First-principles data

[DFT-LDA] GeBi₂Te₄ in R3̄m: average volume per atom = 31.2 Å^3/atom; vs observed: volume = 29.61 Å³/atom (diffraction)
[MACE-MPA-0 (machine-learned potential)] cadmoselite (CdSe): average volume per atom = 30.3 Å^3/atom; vs observed: volume = 28.05 Å³/atom (diffraction)
[HSE06 hybrid DFT] ordered Cd₀.₈Hg₀.₂Se in R3m, at 2 GPa: average volume per atom = 28.0 Å^3/atom
[PET-OMAD-S+D3(BJ) (machine-learned potential)] ordered Sc₀.₂₅Ga₀.₂₅Al₀.₅N in R3m, biaxial ε_∥ = +1.5%, (0001) plane: average volume per atom = 11.6 Å^3/atom
[r2SCAN meta-GGA] AgAlS₂ in R3̄m, under uniaxial strain of -1.2% in the [11̄00] direction: average volume per atom = 19.4 Å^3/atom; vs observed: unstrained AgAlS2 (P3m1): volume = 18.14 Å³/atom (diffraction)
[r2SCAN meta-GGA] PdPtAgS₃ in C2/m: average volume per atom = 18.6 Å^3/atom
[r2SCAN+rVV10] LuCo₄Au in F4̄3m: average volume per atom = 13.7 Å^3/atom
[HSE06 hybrid DFT] wurtzite MgTe in P63mc, at 3 GPa: average volume per atom = 31.4 Å^3/atom; vs observed: MgTe (P63mc) at ambient pressure: volume = 32.42 Å³/atom (diffraction)
[r2SCAN+D3(BJ)] LiAgGa2Se4 in I-4: average volume per atom = 23.6 Å^3/atom
[OFR2] W: average volume per atom = 15.8 Å^3/atom; vs observed: volume = 15.85 Å³/atom (298 K, diffraction)
[SCAN] La₂AgCuSi₂ in P6̄m2: average volume per atom = 22.4 Å^3/atom
[TM] CoB in Cmcm: average volume per atom = 7.6 Å^3/atom; vs observed: CoB (Pnma): volume = 7.86 Å³/atom (diffraction)
[PET-OMAD-S+D3(BJ) (machine-learned potential)] In₃GaAl₂Sb₆ in P4̄m2: average volume per atom = 30.5 Å^3/atom
[PET-OMAD-S (machine-learned potential)] RbKAgRhH6 in P3m1: average volume per atom = 15.2 Å^3/atom
[GGA-PBEsol] AgCl in P6₃mc: average volume per atom = 25.5 Å^3/atom; vs observed: AgCl (Fm-3m): volume = 21.33 Å³/atom (diffraction)
[PET-OMAD-S (machine-learned potential)] HfZr4Au in P4/mmm: average volume per atom = 21.2 Å^3/atom
[GGA-PBEsol] CdHg3ZnS5 in R3m, at 0.5 GPa: average volume per atom = 23.8 Å^3/atom
[BLYP] ordered Hf₀.₅Zr₀.₅O₂ in P4̄2₁m: average volume per atom = 13.3 Å^3/atom
[PET-OMat-S (machine-learned potential)] Li₂O in Pnma: average volume per atom = 7.9 Å^3/atom; vs observed: Li2O (Fm-3m): volume = 8.23 Å³/atom (diffraction)
[r2SCAN meta-GGA] BeZn₃Se₄ in I4̄2m: average volume per atom = 21.2 Å^3/atom
[r2SCAN+D3(BJ)-ATM] ordered In₀.₄Al₀.₆As₀.₈Sb₀.₂ in Cm: average volume per atom = 25.8 Å^3/atom
[OFR2] KGeO6I in P312: average volume per atom = 14.6 Å^3/atom
[AM05] GaBAs₂ in P4̄m2, at 6 GPa: average volume per atom = 16.9 Å^3/atom
[HISS] WAu₅ in P2/m (remark: doubtful: the cells may be in different spin or electronic states, so their differences needn't come from the stated change): average volume per atom = 17.0 Å^3/atom